DFT results

According to DFT (PBEsol), PtLaAs (space group I41md, No. 109) ((110) in-plane biaxial strain of +3%) has a lowest optical-branch frequency at the BZ center (negative for an imaginary mode) of 39.31 cm^-1.
According to PET-OMat-S (machine-learned potential), Zn2Cd2SeS2Te (space group Cm) has a polycrystalline transverse sound velocity of 1.988 km s⁻¹ and a Debye temperature Θ_D from the average sound velocity of 223.1 K.
At the HLE16 level, Zn2MgSe3 (space group P3m1, No. 156) shows an electron band mass of 0.22 m_0.
At the TASK level, BN (space group P-6m2) shows a theoretical bandgap energy of 5.88 eV. As measured, it has an optical gap of 6.04 eV (deep-UV cryogenic micro-photoluminescence of the exciton).
At the rVV10 level, Al2S3 (space group C2/m, No. 12) ((001) in-plane biaxial strain of -3%) shows an elastic strain energy of 16.39 meV atom⁻¹ and an average in-plane stress (tensile positive) of -4.036 GPa.
At the DFT (r2SCAN) level, AgMoFr2Cl6 (space group Fm-3m, No. 225) (in the Fr2MoAgBr6 lattice) shows a magnetization M of 0.30 μ_B/atom.
At the PBEsol+D3(BJ) level, tetradymite-type Bi2Se2Te shows a volume per atom of 28.2 Å³/atom. In experiments on it, the volume is 29.43 Å³/atom (diffraction).
At the DFT (r2SCAN) level, CuMo2Nb (space group P4/mmm, No. 123) shows an electronic density of states near the Fermi level (within about 0.2 eV) of 0.689 states/eV per atom, a mean Fermi velocity ⟨v_F⟩ of 5.433 10⁵ m/s, a free-carrier plasma energy averaged over all directions of 6.496 eV, an unscreened plasma energy in the basal plane of 6.706 eV, a c-axis unscreened plasma energy of 6.056 eV and a direction-averaged ρλ of 7.495 10⁻¹⁶ Ω m².
According to PET-OMat-S (machine-learned potential), Mo5Nb2Ta (space group I4/mmm, No. 139) ((001) in-plane biaxial strain of -1.5%) has an elastic strain energy of 9.613 meV atom⁻¹ and an average in-plane stress (tensile positive) of -6.333 GPa.
According to DFT (PBEsol), GaInCdTe2S2 (space group P1, No. 1) (in the ZnInGaTe2S2 lattice) (remark: doubtful) has a mean high-frequency relative permittivity of 9.199 and a directionally averaged long-wavelength refractive index of 3.033.
According to PET-OMAD-S (machine-learned potential), Pd7Ti (space group I4/mmm, No. 139) ((100) in-plane biaxial strain of +2.4%) has a lowest optical-branch frequency at the BZ center (negative for an imaginary mode) of 89.05 cm^-1.
According to HISS, SnMgLi2Se4 (space group P2/m, No. 10) has a volume per atom of 20.7 Å³/atom.
At the r2SCAN+SOC level, GaZn2Pt2 (space group P-3m1, No. 164) shows a theoretical bandgap energy of 0.00 eV.
According to PET-MAD-S 1.6 (machine-learned potential), GaYH6 (space group R-3m, No. 166) has a lowest optical-branch frequency at the BZ center (negative for an imaginary mode) of -69.24 cm^-1.
According to MACE-MPA-0 (machine-learned potential), Ta3Rh5 (space group Cmmm) has a bulk modulus of 241 GPa.
At the DFT (r2SCAN) level, ZnNiRuTi (space group Pmmm, No. 47) shows a λ_e-ph of 0.098 and an electronic mean free path at T = 300 K of 23.15 nm.
At the hybrid DFT (HSE06) level, Mg4SrRb (space group F-43m, No. 216) (in the BaSrMg4 lattice) (remark: doubtful) shows an electronic density of states near the Fermi level (within about 0.2 eV) of 0.722 states/eV per atom.
According to hybrid DFT (HSE06), CsScGeBr3Cl3 (space group P1) (on the lattice of RbScGeBr3Cl3) has a theoretical bandgap energy of 4.01 eV.
According to DD-r2SCANH, 10H-SiC (space group P3m1, No. 156) ((10-10) in-plane biaxial strain of +1%) has a theoretical smallest direct gap of 4.441 eV. Experimentally, unstrained SiC (3C, F-43m) has a smallest direct gap of 5.8 eV (X5v-X1c critical point transition, assigned with band calculation, reflectivity).
At the DFT-LDA level, SnBr2 (space group C2/m, No. 12) (-0.75% uniaxial deformation along [100]) (remark: without LO-TO splitting) shows a highest Γ-point phonon frequency of 160 cm^-1.
According to DFT (PBEsol), Co2Al3Si (space group Pn-3m) has a theoretical bandgap energy of 0.00 eV.
According to hybrid DFT (HSE06), AgScLa2 (space group P4mm, No. 99) has a Debye temperature Θ_D from the average sound velocity of 183.1 K.
At the DFT-LDA level, ZnLaAs (space group P3m1, No. 156) shows an electronic density of states near the Fermi level (within about 0.2 eV) of 0.131 states/eV per atom.
According to DFT (PBEsol), ZnHgCd4Se6 (space group P3m1, No. 156) (remark: doubtful: the gap is so narrow that the bands may be crossed or inverted) has a theoretical bandgap energy of 0.11 eV.